{"formula": "LiBaB9O15", "sg": "R-3c", "xc": "MS2", "lattice parameter a [Å]": 11.035, "length of lattice vector c [Å]": 16.985, "lab value": "a = 10.964, c = 17.033 Å (293 K, diffraction)"}